{"formula": "Li7N2Cl", "sg": "Cm", "xc": "r2SCANh", "computed bandgap [eV]": 2.76}
{"formula": "A15 Nb3Bi", "xc": "GGA-PBE", "computed bandgap [eV]": 0.00, "observed": "band gap 0 eV (A15, a metal, no gap)"}
{"formula": "K2PdS2", "sg": "Immm", "xc": "r2SCAN+rVV10", "computed bandgap [eV]": 1.30}
{"formula": "Li2ZnO2", "sg": "Cm", "xc": "HSE", "computed bandgap [eV]": 4.08}
{"formula": "chromium difluoride", "sg": "Pbca", "xc": "r2SCANh", "computed bandgap [eV]": 3.14}
{"formula": "BaLu2Si2", "sg": "P-3m1", "xc": "r²SCAN", "computed bandgap [eV]": 0.42}
{"formula": "orthorhombic FeV2O4", "xc": "PBE+U", "computed bandgap [eV]": 1.36}
{"formula": "Na2BaBi2O5", "sg": "P1", "xc": "HSE", "computed bandgap [eV]": 3.40}
{"formula": "Rb2Ti3Ru3Te6", "sg": "P-6", "xc": "HSE", "computed bandgap [eV]": 0.64}
{"formula": "La2CuAuSe4", "sg": "P21212", "xc": "HSE", "computed bandgap [eV]": 1.75}
{"formula": "NaOs2Si2", "sg": "I4/mmm", "xc": "r2SCAN+rVV10", "computed bandgap [eV]": 0.00}
{"formula": "La2CuSbS5", "sg": "Ima2", "xc": "r2SCAN+rVV10", "computed bandgap [eV]": 1.72, "observed": "band gap 2.06 eV"}
{"formula": "Y4GaSb", "sg": "I4mm", "xc": "r²SCAN", "computed bandgap [eV]": 0.00}
{"formula": "cubic aluminium phosphide", "xc": "HSE", "computed bandgap [eV]": 2.28, "observed": "band gap 2.45 eV (300 K, indirect)"}
{"formula": "tungsten(VI) oxide", "sg": "Pnma", "xc": "HSE", "computed bandgap [eV]": 2.61, "observed": "WO3 (P21/c): band gap 2.75 eV"}
{"formula": "MnSbF7", "sg": "C2/m", "xc": "r2SCAN+rVV10", "computed bandgap [eV]": 1.56}
{"formula": "LiMnCrO4", "sg": "P2/m", "xc": "r2SCAN+U", "computed bandgap [eV]": 1.98}
{"formula": "LiMnPd2O6", "sg": "C2/m", "xc": "r2SCAN+U", "computed bandgap [eV]": 0.95}
{"formula": "NaBaPO4", "sg": "P3m1", "xc": "GGA-PBE", "computed bandgap [eV]": 4.63}
{"formula": "antimony sulfide", "sg": "P21", "xc": "r2SCAN+rVV10", "computed bandgap [eV]": 1.55, "observed": "Sb2S3 (orthorhombic, Pnma): band gap 1.7 eV (300 K)"}
{"formula": "nickel sesquioxide", "sg": "R-3", "xc": "r2SCAN+rVV10", "computed bandgap [eV]": 0.76}
{"formula": "potassium bismuth sulfide", "sg": "R-3m", "xc": "HSE", "computed bandgap [eV]": 2.14, "observed": "band gap 1.55 eV (powder, diffuse reflectance)"}
{"formula": "BaMn2O4", "sg": "Pbcm", "xc": "r2SCAN+U+rVV10", "computed bandgap [eV]": 1.83}
{"formula": "Cs2Rb2SeS3", "sg": "Pmm2", "xc": "HSE", "computed bandgap [eV]": 2.40}
{"formula": "Mg2ZnN2", "sg": "C2/m", "xc": "HSE", "computed bandgap [eV]": 1.51}
{"formula": "Hf3Sn2Se8", "sg": "R-3m", "xc": "r2SCAN+rVV10", "computed bandgap [eV]": 0.40}
{"formula": "Li3Y2AsP2", "sg": "R-3m", "xc": "HSE", "computed bandgap [eV]": 0.28}
{"formula": "BaSrZrSnO6", "sg": "F-43m", "xc": "r²SCAN", "computed bandgap [eV]": 5.04}
{"formula": "Li3BaCuSe3", "sg": "Cmme", "xc": "HSE", "computed bandgap [eV]": 1.93}
{"formula": "AlWO4", "sg": "C2/m", "xc": "HSE", "computed bandgap [eV]": 2.34}
{"formula": "CsLiZnTe2", "sg": "I-4m2", "xc": "HSEsol", "computed bandgap [eV]": 2.43}
{"formula": "Ca2SiB2O7", "sg": "P-421m", "xc": "HSE", "computed bandgap [eV]": 7.68}